Calculated properties

We ran DFT (PBEsol) on Na₄H₃F [Pm3̄m] and found that its cell volume per atom is 13.3 Å^3/atom.
We ran RPBE on NbWMo [I4mm] and found that its cell volume per atom is 16.9 Å^3/atom.
We ran DFT (PBEsol) on cubic potassium fluorosilicate [Fm3̄m] (at 9 GPa) and found that its cell volume per atom is 11.7 Å^3/atom. In experiments on K2SiF6 (Fm-3m) at ambient pressure, the volume is 14.95 Å³/atom (298 K, diffraction).
When SrRu₂P₂ [I4/mmm] is calculated with DFT (LDA), the cell volume per atom is 17.3 Å^3/atom.
We ran PET-OMAD-S (machine-learned potential) on hexagonal close-packed yttrium (at 4 GPa) and found that its cell volume per atom is 28.4 Å^3/atom. As measured, Y (P63/mmc) at ambient pressure has a volume of 33.01 Å³/atom (diffraction).
When aluminium phosphate (AlPO₄) [I4̄] is calculated with DFT (PBEsol), the cell volume per atom is 15.6 Å^3/atom. In experiments on AlPO4 (P3121), the volume is 12.89 Å³/atom (diffraction).
When ordered Hf₀.₅Zr₀.₂₅Ti₀.₂₅N [I4/mmm] is calculated with DFT (PBEsol), the cell volume per atom is 11.1 Å^3/atom.
When rhombohedral aluminum carbide (+2.4% uniaxial strain along [0001]) is calculated with DFT (PBEsol), the cell volume per atom is 11.7 Å^3/atom. In the lab, unstrained Al4C3 (R-3m) shows a volume of 11.42 Å³/atom (diffraction).
When wurtzite zinc sulphide (+1.6% uniaxial strain along [0001]) is calculated with Stillinger-Weber (force field), the cell volume per atom is 19.8 Å^3/atom. Experiment gives unstrained ZnS (P63mc) a volume of 19.81 Å³/atom (diffraction).
We ran DFT (PBEsol) on AgCuSn₃ [P3m1] and found that its cell volume per atom is 22.2 Å^3/atom.
When Hf₂Cd [I4/mmm] is calculated with PET-OMAD-S (machine-learned potential), the cell volume per atom is 20.9 Å^3/atom.
When B2 IrAl [Pm-3m] is calculated with DFT (PBE), the cell volume per atom is 13.7 Å^3/atom.
When HfTiC [R3m] is calculated with PET-OMAD-S (machine-learned potential), the cell volume per atom is 14.5 Å^3/atom.
We ran PET-OMAD-S (machine-learned potential) on orthorhombic OsB2 [Pmmn] and found that its cell volume per atom is 9.0 Å^3/atom. Experiment gives OsB2 (Pmmn) a volume of 9.14 Å³/atom (diffraction).
When InGaAlP₃ [P3m1] is calculated with DFT (PBEsol), the cell volume per atom is 21.9 Å^3/atom.
We ran AM05 on rutile SnO2 [P42/mnm] and found that its cell volume per atom is 12.6 Å^3/atom. Measurements on SnO2 (P42/mnm) find a volume of 11.97 Å³/atom (diffraction).
When NbAl [I4₁/amd] is calculated with DFT (PBEsol), the cell volume per atom is 16.5 Å^3/atom.
When zinc-blende cadmium selenide [F4̄3m] (-0.5% biaxial strain in the (001) plane) is calculated with DFT (PBE), the cell volume per atom is 29.3 Å^3/atom. Experimentally, unstrained CdSe (P63mc) has a volume of 28.05 Å³/atom (diffraction).
We ran PW91 on InAl₂P₃ [P3m1] and found that its cell volume per atom is 23.0 Å^3/atom.
When wurtzite silicon carbide (-1.5% biaxial strain in the (0001) plane) is calculated with PET-MAD-S 1.6 (machine-learned potential), the cell volume per atom is 10.1 Å^3/atom. In experiments on unstrained SiC (P63mc), the volume is 10.34 Å³/atom (diffraction).
We ran DFT (PBEsol) on half-Heusler NbRuSb and found that its cell volume per atom is 19.1 Å^3/atom.
We ran PBE+D3(BJ) on AlPN2 [P-4m2] and found that its cell volume per atom is 10.8 Å^3/atom.
We ran DFT (PBEsol) on hexagonal lanthanum oxysulfide [P3̄m1] and found that its cell volume per atom is 19.2 Å^3/atom. Experimentally, it has a volume of 19.70 Å³/atom (diffraction).
When Ta3VC2 [P3m1] is calculated with PET-MAD-S 1.6 (machine-learned potential), the cell volume per atom is 13.1 Å^3/atom.